With PBE, we obtain for ZrTiSr2O6 (P4/mmm, tetragonal) a V/N of 13 Å3/atom.
With PET-OMat-S (machine-learned potential), we obtain for RhHfGe (P-62m, hexagonal) (under 4 GPa pressure) a V/N of 16 Å3/atom.
With rev-vdW-DF2, we obtain for Ge2InGaTe5 (P3m1, trigonal) (+1.5% biaxial strain parallel to (0001)) a V/N of 29 Å3/atom.
Calculations on BiMn2I (P3m1, trigonal) with RPBE yield a V/N of 28 Å3/atom.
With AM05, we obtain for Hf2CN (P4/mmm) a V/N of 12 Å3/atom.
With PBEsol, we obtain for Co6Zn2CSe (P4/mmm) a V/N of 13 Å3/atom.
Calculations on wurtzite BAs with PBE yield a V/N of 14 Å3/atom. In experiments on BAs (F-43m), the volume is 13.63 Å³/atom (diffraction).
With GFN1-xTB (tight binding), we obtain for InGa2Al3P6 (Pm) (+1.5% biaxial strain in the (010) plane) a V/N of 23 Å3/atom.
With PBE, we obtain for SiO2 (P6222) (-1% biaxial strain in the (0001) plane) a V/N of 14 Å3/atom. Experimentally, unstrained SiO2 (P6222) has a volume of 13.23 Å³/atom (diffraction).
Calculations on Al12Ta (Im-3, cubic) with PBEsol yield a V/N of 17 Å3/atom.
With PBE, we obtain for GeSi3 (C2) (-3% biaxial strain in the (001) plane) a V/N of 22 Å3/atom.
With MACE-MPA-0 (machine-learned potential), we obtain for VTi2HfO8 (Imm2, orthorhombic) a V/N of 11 Å3/atom.